Computed values

Task: estimate the LDA result for Au1 Ga1 Sc2 in Fm-3m.
Answer: volume 18.1 Å³ per atom

Task: estimate the r2SCAN0 result for ordered In0.25Al0.75P0.5As0.5 in Amm2.
Answer: volume 22.5 Å³ per atom

Task: estimate the PET-OMat-S (machine-learned potential) result for Ti2WB6 in R-3m.
Answer: volume 8.6 Å³ per atom

Q: What does r2SCAN+D3(BJ) give for Pt2 S1 Se5 Ta1 in P3m1 ((0001) plane strained biaxially by +0.8%)?
A: The volume is 21.5 Å³ per atom.

Q: What does OFR2 give for Pd5In in P4/mmm?
A: The volume is 15.5 Å³ per atom.

Task: estimate the LDA result for Al1 N1 Y3 in Pm-3m ((111) plane strained biaxially by +1.6%).
Answer: volume 21.1 Å³ per atom

Q: What does MS-PBEl give for Cu1 Sn1 Ta6 in Pm-3?
A: The volume is 17.4 Å³ per atom.

Task: estimate the HSE06 result for Pt4 Sc1 Sr2 Y1 Zn2 in C222.
Answer: volume 22.3 Å³ per atom

Q: What does AM05 give for Co2 Sn1 Zr2 in Cmmm?
A: The volume is 17.0 Å³ per atom.

Q: What does HSEsol give for ordered CdS0.25Te0.75 in R3m?
A: The volume is 31.5 Å³ per atom.

Q: What does PET-MAD-S 1.6 (machine-learned potential) give for Au3 Cu1 Sc1 Sn1 in R3m?
A: The volume is 18.4 Å³ per atom.

Q: What does mBEEF give for Ga1 In1 N3 Sc1 in Imm2?
A: The volume is 11.3 Å³ per atom.

Task: estimate the LDA result for CaS2 in I4/mcm.
Answer: volume 19.5 Å³ per atom

Q: What does r²SCAN give for Al3 C3 Sc1 in P6_3/mmc?
A: The volume is 11.6 Å³ per atom.
In the lab, it shows a volume of 11.68 Å³/atom (diffraction).

Q: What does LDA give for In1 Pd1 Rh1 Y1 in F-43m?
A: The volume is 17.6 Å³ per atom.

Task: estimate the r²SCAN result for SrPb5Te6 in C2/m.
Answer: volume 35.5 Å³ per atom